Q: What does r²SCAN give for tetragonal ErPt₂Si₂ [P4/nmm]?
A: The 11 component of the elastic stiffness tensor in Voigt notation is 235 GPa, the 12 component of the elastic stiffness tensor in Voigt notation is 104 GPa, the 13 component of the elastic stiffness tensor in Voigt notation is 158 GPa, the 33 component of the elastic stiffness tensor in Voigt notation is 244 GPa, the 44 component of the elastic stiffness tensor in Voigt notation is 63.3 GPa and the 66 component of the elastic stiffness tensor in Voigt notation is 1.7 GPa.

Task: estimate the r²SCAN result for monoclinic Cs₂GaH₃P₄O₁₄ [P2₁/c].
Answer: zz component of the Cs electric-field-gradient tensor in its principal axis system -5.00 ×10²¹ V/m², η of the EFG at Cs 0.32, unsigned quadrupole coupling constant (QCC) of Cs 0.414 MHz, frequency of the uppermost Cs NQR line 0.088 MHz, zz component of the Ga electric-field-gradient tensor in its principal axis system 1.32 ×10²¹ V/m² and η of the EFG at Ga 0.45

Task: estimate the r²SCAN result for monoclinic Y₂CoSi [P2₁/m].
Answer: Drude plasma frequency 1.87 eV, root-mean-square Fermi velocity 2.45 ×10⁵ m/s, product of electrical resistivity ρ and carrier mean free path λ 35.7 ×10⁻¹⁶ Ω m², smallest principal plasma frequency 1.36 eV, maximum plasma frequency 2.26 eV and resistivity scaling figure of merit ρλ for the best axis 25.4 ×10⁻¹⁶ Ω m²

Task: estimate the r2SCAN+U+rVV10 shifted to the HSE06 gap result for orthorhombic Cr₂O₂BrF [Pmm2].
Answer: refractive index in the long-wavelength limit 2.07, high-frequency relative permittivity 4.29, RI at 589 nm 2.15, long-wavelength birefringence 0.112, birefringence (λ = 589 nm) 0.128 and νd 18

Task: estimate the r2SCAN+U result for triclinic Mn₂FeWO₆ [P1].
Answer: net spin moment 0.0 Bohr magnetons per atom

Q: What does r2SCAN+rVV10 give for rhombohedral BaCaSbI [R3̄m]?
A: The mh (∥ ab) is 6.4 m_e and the mh* along c is 9.6 m_e.

Task: estimate the r²SCAN result for ScIrGa [P-62m].
Answer: DOS at EF 0.59 per eV per atom

Task: estimate the r²SCAN result for monoclinic Ca₃Au₄Al₂ [C2/m].
Answer: volume-normalised absorption cross-section of a small spherical particle in water over 400–700 nm 25 μm²/μm³ and volume-normalised absorption cross-section of a small spherical particle in water over 700–1350 nm 5.2 μm²/μm³

Experimentally, C14H14N4O6 (P-1) has a volume of 9.58 Å³/atom (150 K, diffraction).
Task: estimate the r2SCAN+rVV10 result for triclinic C₁₄H₁₄N₄O₆ [P1̄].
Answer: volume per atom 9 Å³ per atom

Task: estimate the r²SCAN result for cubic GaRh₅S₈ [F4̄3m].
Answer: Ga 4s partial density of states at the Fermi level per eV per Ga atom 0.010, Ga 4p partial density of states at the Fermi level per eV per Ga atom 0.10, Rh 4d partial density of states at the Fermi level per eV per Rh atom 0.78 and S 3p partial density of states at the Fermi level per eV per S atom 0.26

Task: estimate the r2SCAN+rVV10 result for rhombohedral Ta₂CSe₂ [R3̄m].
Answer: Ta–C nearest-neighbor distance 2.24 Å and Ta–Se nearest-neighbor distance 2.61 Å

Q: What does r²SCAN give for monoclinic Ba₂PtSi [P2₁/m]?
A: The zz component of the Si electric-field-gradient tensor in its principal axis system is -2.31 ×10²¹ V/m² and the η of the EFG at Si is 0.08.